DFT results

Measurements on Sc2O3 (Ia-3) find a volume of 11.89 Å³/atom (296 K, diffraction). At the PBEsol level, Sc2O3 (space group C2/m) shows a volume of 11.9 Å³/atom.
At the mTASK level, Sn6SSeTe4 (space group Cm) shows a computed minimum direct energy gap of 0.540 eV.
According to HSEsol, NiCoCr6Nb2Zr2 (space group P2/m) (in the Ta2Nb2Cr6CoNi lattice) has a computed energy band gap of 0.00 eV.
At the r2SCAN level, Nb11Ta (space group Immm) (biaxially strained by +1% in the (010) plane) shows a d_max from Nb to its first coordination shell of 2.886 Å and an out-of-plane strain normal to (010) of -1.481 %.